With vdW-DF-cx, we obtain for IrNiGe2 in P21/m a density of states within about 0.2 eV of the Fermi energy of 0.303 states/eV per atom.

Calculations on Li2CuTi in P4/mmm (external pressure of 16 GPa) with LDA (remark: doubtful) yield a density of states within about 0.2 eV of the Fermi energy of 1.174 states/eV per atom, an average Fermi velocity of 2.508 10⁵ m/s and a largest local spin magnetic moment μ_spin of 0.000 μB.

With AM05, we obtain for IrSi2 in Fm-3m a density of states within about 0.2 eV of the Fermi energy of 0.345 states/eV per atom and an average Fermi velocity of 8.200 10⁵ m/s.

With PBEsol, we obtain for Y3ScCu4 in Im-3m (-1% biaxial strain in the (111) plane) a density of states within about 0.2 eV of the Fermi energy of 0.630 states/eV per atom, a strain energy per atom of 1.908 meV atom⁻¹ and an average in-plane stress (tensile positive) of -1.551 GPa.

With LDA, we obtain for ScTaPb2Ge2 in C2 (+4.5% biaxial strain in the (100) plane, other dimensions held) a density of states within about 0.2 eV of the Fermi energy of 0.520 states/eV per atom.

With optB88-vdW, we obtain for MoReS4 in P-6m2 a density of states within about 0.2 eV of the Fermi energy of 0.613 states/eV per atom.

Calculations on FeCoPt2B4 in Pm with PBE (remark: doubtful: the average over energy may be far from the value at the Fermi level itself, and can even change the other way) yield a density of states within about 0.2 eV of the Fermi energy of 0.235 states/eV per atom.

Experimentally, NbC (Fm-3m) has a shear modulus of 188 GPa (B1, 300 K), a Young's modulus of 580 GPa, a C11 of 620 GPa (rock salt, single crystal) and a C12 of 200 GPa (rock salt, single crystal). Calculations on rocksalt NbC in Fm-3m with PBE yield a density of states within about 0.2 eV of the Fermi energy of 0.371 states/eV per atom, an average Fermi velocity of 8.039 10⁵ m/s, a G_Hill of 202.2 GPa, a VRH-averaged elastic modulus E of 495.7 GPa, a C11 of 656.5 GPa and a C12 of 123.9 GPa.

Calculations on Pb2CGe in R3m with PBEsol yield a density of states within about 0.2 eV of the Fermi energy of 0.392 states/eV per atom and an average Fermi velocity of 8.852 10⁵ m/s.

With PBEsol, we obtain for RuNiGe in P63/mmc a density of states within about 0.2 eV of the Fermi energy of 0.832 states/eV per atom.

With rSCAN, we obtain for SnSi2CGe2 in Imm2 a density of states within about 0.2 eV of the Fermi energy of 0.214 states/eV per atom.

With PBE+D3(BJ)+SOC, we obtain for PbSnBi2 in R3m (remark: doubtful: the k-mesh, or the interpolation on it, may be too coarse) a density of states within about 0.2 eV of the Fermi energy of 0.563 states/eV per atom and an average Fermi velocity of 7.773 10⁵ m/s.

With rSCAN, we obtain for Sb2Fe2P3Cl3 in Pmm2 a density of states within about 0.2 eV of the Fermi energy of 0.500 states/eV per atom, a near-EF spin polarization of -38.68 % and a largest local spin magnetic moment μ_spin of 3.245 μB.

Calculations on TaAsF in P3m1 (fixed TaPF cell) with PBE+rVV10L yield a density of states within about 0.2 eV of the Fermi energy of 0.733 states/eV per atom and an average Fermi velocity of 3.361 10⁵ m/s.

Calculations on NbTi2Si2Ge in P2/m (+3% (001) biaxial strain) with r2SCAN yield a density of states within about 0.2 eV of the Fermi energy of 0.456 states/eV per atom, a strain energy per atom of 17.94 meV atom⁻¹ and an average in-plane stress (tensile positive) of 6.391 GPa.

With r²SCAN+SOC, we obtain for Al2NP in P-4m2 (fixed Ga2NP cell) (remark: doubtful) a density of states within about 0.2 eV of the Fermi energy of 0.048 states/eV per atom.

With RPBE+D3, we obtain for InGaBi2 in R3m (fixed InGaSb2 cell) a density of states within about 0.2 eV of the Fermi energy of 0.092 states/eV per atom.

With WC, we obtain for FeCoMnNi in Pmmm (fixed FeCoPtNi cell) a density of states within about 0.2 eV of the Fermi energy of 1.733 states/eV per atom, an average Fermi velocity of 2.255 10⁵ m/s, a near-EF spin polarization of -2.50 % and a largest local spin magnetic moment μ_spin of 2.578 μB.

With r2SCAN, we obtain for RuNiGe2 in Pmc21 a density of states within about 0.2 eV of the Fermi energy of 0.243 states/eV per atom.

Calculations on Sr2TiNbO6 in P4/mmm with PBEsol yield a density of states within about 0.2 eV of the Fermi energy of 0.189 states/eV per atom, a G_Hill of 104.3 GPa, a VRH-averaged elastic modulus E of 263.7 GPa, a C11 of 371.4 GPa, a C12 of 96.19 GPa and a C13 of 94.67 GPa.

Calculations on WHfS3Se in P3m1 with r²SCAN+rVV10 yield a density of states within about 0.2 eV of the Fermi energy of 0.241 states/eV per atom.

With r²SCAN+SOC, we obtain for TiMoTe4 in P-6m2 (+1.5% [11-20]/[0001] shear strain) a density of states within about 0.2 eV of the Fermi energy of 0.239 states/eV per atom.

Experimentally, VN (Fm-3m) has a shear modulus of 142 GPa (NaCl type) and a Young's modulus of 357 GPa (NaCl type). Experimentally, VN (Fm-3m) has a C11 of 533 GPa (film, line-focus acoustic microscopy) and a C44 of 133 GPa (film, line-focus acoustic microscopy). Experimentally, VN (cubic, Fm-3m) has a C12 of 121 GPa (epitaxial single-crystal film on MgO(001), 1.2 um thick, SAW velocity directional variation). Calculations on rock-salt VN in Fm-3m with WC yield a density of states within about 0.2 eV of the Fermi energy of 0.875 states/eV per atom, a G_Hill of 170.7 GPa, a VRH-averaged elastic modulus E of 438.6 GPa, a C11 of 671.2 GPa, a C12 of 172.8 GPa and a C44 of 132.0 GPa.

With WC, we obtain for TaVRu2 in P4/mmm a density of states within about 0.2 eV of the Fermi energy of 0.963 states/eV per atom and an average Fermi velocity of 3.472 10⁵ m/s.

Calculations on Fe4Co5Ni in P4/mmm (-1.5% strain applied along the [100] axis) with r2SCAN yield a density of states within about 0.2 eV of the Fermi energy of 0.508 states/eV per atom, a near-EF spin polarization of -46.21 %, a largest local spin magnetic moment μ_spin of 2.988 μB, a strain energy per atom of 1.825 meV atom⁻¹ and a longitudinal stress in uniaxial tension (+) or compression (−) of -2.851 GPa.

Calculations on CoAgCu2Al6 in P3m1 (+1.6% strain applied along the [0001] axis) with r2SCAN yield a density of states within about 0.2 eV of the Fermi energy of 0.194 states/eV per atom.

Calculations on LaPdIn in P-62m with PBE yield a density of states within about 0.2 eV of the Fermi energy of 0.779 states/eV per atom.

Calculations on a sheet of W4Te3S5 (both in-plane lattice constants changed by +0.75%) with PBEsol yield a density of states within about 0.2 eV of the Fermi energy of 0.218 states/eV per atom, a strain energy per atom of 1.294 meV atom⁻¹ and an avg. in-plane σ2D (tension > 0) of 1.055 N/m.

Calculations on rocksalt SnAs with revPBE yield a density of states within about 0.2 eV of the Fermi energy of 0.320 states/eV per atom, an average Fermi velocity of 14.71 10⁵ m/s, an orientationally averaged unscreened plasma frequency of 8.845 eV and a directionally averaged resistivity–mean free path product of 9.320 10⁻¹⁶ Ω m².

Calculations on rock-salt HfN in Fm-3m with WC yield a density of states within about 0.2 eV of the Fermi energy of 0.304 states/eV per atom and an average Fermi velocity of 10.88 10⁵ m/s.

Calculations on HfWV2Si4 in Pm with PBEsol yield a density of states within about 0.2 eV of the Fermi energy of 0.777 states/eV per atom.

With PBEsol, we obtain for K2BiNbO6 in Pm (on the lattice of K2TaNbO6) a density of states within about 0.2 eV of the Fermi energy of 0.125 states/eV per atom.